{"formula": "In2NP", "sg": "No. 187", "xc": "optB88-vdW", "average vF [10⁵ m/s]": 2.229}
{"formula": "InKCs2I6", "sg": "No. 225", "xc": "PBEsol+D3", "theoretical minimum direct band gap [eV]": 1.116}
{"formula": "magnesium indate", "sg": "No. 227", "case": "lattice parameters set to CdIn2O4 values", "xc": "PBEsol", "static dielectric constant κ": 11}
{"formula": "Cr2Li2TeO6", "sg": "No. 12", "xc": "r2SCAN", "total magnetic moment per atom [μ_B/atom]": 0.0}
{"formula": "ordered Si2.5Ge0.5N4", "sg": "No. 9", "case": "-2.4% strain applied along the [100] axis", "xc": "revPBE+D3(BJ)", "theoretical minimum direct band gap [eV]": 4.587}
{"formula": "zinc-blende carborundum", "xc": "PBEsol", "directional harmonic mean hole mass ⟨1/mh*⟩⁻¹ [m₀]": 0.492, "expt.": "hole mass 0.45 m_e (3C)"}
{"formula": "Ti2ZrBa3O9", "sg": "No. 99", "case": "+2% strain applied along the [100] axis", "xc": "rigid-ion Morse (force field)", "V/N [Å³ per atom]": 14}
{"formula": "InGaSbBi", "sg": "No. 160", "xc": "PW91", "density of states within about 0.2 eV of the Fermi energy [states/eV per atom]": 0.094}
{"formula": "VMo4", "sg": "Fmmm", "case": "-3% uniaxial strain along [100]", "xc": "PBE", "density of states within about 0.2 eV of the Fermi energy [states/eV per atom]": 0.584, "E_strained − E_unstrained [meV atom⁻¹]": 17.59, "uniaxial stress σ (positive in tension) [GPa]": -12.00}
{"formula": "PbTlI2Br", "sg": "No. 11", "xc": "AM05", "directional harmonic mean hole mass ⟨1/mh*⟩⁻¹ [m₀]": 0.374}
{"formula": "moncheite (platinum ditelluride)", "xc": "rSCAN", "density of states within about 0.2 eV of the Fermi energy [states/eV per atom]": 0.392}
{"formula": "ordered Hf0.5Ti0.5NiSn", "sg": "No. 31", "case": "(100) plane strained biaxially by +1.5%", "xc": "PBE", "unit cell dimension a [Å]": 4.227, "b lattice parameter [Å]": 8.661, "lattice parameter c [Å]": 6.139, "density [g/cm3]": 8.587, "mean nearest-neighbour (NN) spacing [Å]": 2.604, "minimum first-shell distance around Hf [Å]": 2.621}
{"formula": "Bi2InSb3Se9", "case": "sheet", "xc": "r²SCAN+rVV10", "remark": "doubtful", "electron affinity [eV]": 4.6}
{"formula": "Ir2La", "sg": "No. 227", "case": "lattice parameters set to SrIr2 values", "xc": "PBEsol", "remark": "doubtful", "density of states within about 0.2 eV of the Fermi energy [states/eV per atom]": 0.532}
{"formula": "GaB3N2P2", "sg": "No. 156", "xc": "LDA", "effective mass of electrons [m₀]": 0.36}
{"formula": "GaP", "sg": "R-3m", "xc": "GW (G₀W₀@PBE)", "theoretical E_gap [eV]": 1.3, "expt.": "GaP (F-43m): band gap 2.2 eV (surface-barrier photoresponse)"}
{"formula": "MoTi3Si3Ge", "sg": "No. 6", "xc": "PET-OMat-S (machine-learned potential)", "formation energy [eV atom⁻¹]": -0.6}
{"formula": "HfCaO2S", "sg": "No. 123", "case": "under 6 GPa", "xc": "GW (G₀W₀@PBE)", "theoretical minimum direct band gap [eV]": 4.228}
{"formula": "Mg2CaAs2", "sg": "No. 164", "xc": "SevenNet-l3i5+D3(BJ) (machine-learned potential)", "V/N [Å³ per atom]": 23, "expt.": "volume 23.26 Å³/atom (diffraction)"}
{"formula": "MgZnHf2O6", "sg": "R3", "xc": "SevenNet-0 (machine-learned potential)", "bulk modulus B [GPa]": 152}
{"formula": "ordered In0.5Ga0.5N", "sg": "No. 160", "case": "(0001) plane strained biaxially by -1.2%", "xc": "GFN1-xTB (tight binding)", "V/N [Å³ per atom]": 15}
{"formula": "Pb3Si3WO12", "sg": "No. 146", "xc": "PBEsol", "remark": "without LO-TO splitting", "highest phonon wavenumber at q = 0 (without LO–TO splitting) [1/cm]": 994}
{"formula": "PtPd2NiSi4", "sg": "Pm", "xc": "r²SCAN+rVV10", "density of states within about 0.2 eV of the Fermi energy [states/eV per atom]": 0.244}
{"formula": "ordered Ge0.5Si0.5O2", "sg": "No. 4", "case": "+1% strain applied along the [100] axis", "xc": "PBE", "theoretical E_gap [eV]": 4.0}
{"formula": "Laves phase CsBi2", "sg": "Fd-3m", "xc": "r2SCAN", "V/N [Å³ per atom]": 39}
{"formula": "BiCs2PO4", "sg": "No. 5", "xc": "r2SCAN", "remark": "doubtful: it includes the strain energy of another functional's geometry", "formation energy [eV atom⁻¹]": -1.6}
{"formula": "HgZn3S4", "sg": "Cm", "xc": "MACE-MPA-0 (machine-learned potential)", "formation energy [eV atom⁻¹]": -0.6}
{"formula": "MgRuO3", "sg": "R-3", "xc": "PET-OMat-S (machine-learned potential)", "remark": "without LO-TO splitting", "highest phonon wavenumber at q = 0 (without LO–TO splitting) [1/cm]": 601}
{"formula": "strontium magnesium molybdenum oxide", "sg": "No. 87", "case": "-1.2% strain applied along the [100] axis", "xc": "PBEsol", "V/N [Å³ per atom]": 12, "expt.": "unstrained Sr2MgMoO6 (P-1): volume 12.27 Å³/atom (diffraction)"}
{"formula": "Li2Pd", "sg": "P6/mmm", "xc": "PBEsol", "theoretical E_gap [eV]": 0.0}
{"formula": "ordered Ba0.5Sr0.5Hf0.5Zr0.5O3", "sg": "No. 10", "xc": "HSE06@PBE", "theoretical minimum direct band gap [eV]": 5.405}
{"formula": "ordered Mg0.375Zn0.625Te", "sg": "No. 6", "xc": "r2SCAN", "effective mass of electrons [m₀]": 0.15}